DFT results

[PBE] Ni5Co4Fe2Mn in Pmm2, #25, +1.6% biaxial (001) strain at constant perpendicular cell length: magnetic moment = 1.50 Bohr magnetons per atom
[PBE] orthorhombic PbCl2, (010) biaxial strain, ε = +2.25%: cell volume per atom = 29.0 Å³/atom; vs expt.: unstrained PbCl2 (Pnma): volume 25.91 Å³/atom (diffraction)
[PBEsol] Bi2Sn2Ni3 in C2/m, #12, +1.5% biaxial (001) strain at constant perpendicular cell length: calculated band gap E_g = 0.00 eV
[PBE] GeSb2Te4 in I-4m2, #119: cell volume per atom = 32.2 Å³/atom
[PET-MAD-S 1.6 (machine-learned potential)] AlInP2 in P3m1, #156, (11-20) biaxial strain, ε = -2%: cell volume per atom = 22.5 Å³/atom
[PBE+D3(BJ)] Re2ZrO8 in P-3m1, #164 (remark: doubtful): formation energy from the elements = -1.92 eV per atom
[PBEsol] Fe2BaSe4 in P6322, #182: largest local magnetic moment (spin contribution) = 2.865 μB; vs expt.: Fe2BaSe4 (I4/m): ordered moment 2.09 μB (for Fe, at 2 K, by neutron diffraction, on a powder)
[r2SCAN] Ga2CdS4 in Fd-3m, #227, +2.4% strain applied along the [001] axis: cell volume per atom = 20.3 Å³/atom; vs expt.: unstrained Ga2CdS4 (I-4): volume 22.37 Å³/atom (diffraction)
[GW (G₀W₀@PBE)] rocksalt CsCl in Fm-3m, #225, +0.5% strain applied along the [111] axis: calculated minimum vertical band gap = 7.647 eV; vs expt.: unstrained CsCl (Pm-3m): band gap 8.3 eV
[LDA] CdZnSe2 in P4mm, #99, same cell size and shape as SnCdSe2: density of states within about 0.2 eV of the Fermi energy = 0.431 states/eV per atom, mean Fermi velocity ⟨v_F⟩ = 4.164 10⁵ m/s
[PBEsol] ScY3O6 in R3, #146, (10-10) biaxial strain, ε = +1%: E_strained − E_unstrained = 1.691 meV per atom, avg. in-plane stress (+ = tension) = 2.234 GPa
[PBE+D3(BJ)] PtSSe in C2/m, #12, (010) biaxial strain, ε = +3% (remark: doubtful): density of states within about 0.2 eV of the Fermi energy = 0.129 states/eV per atom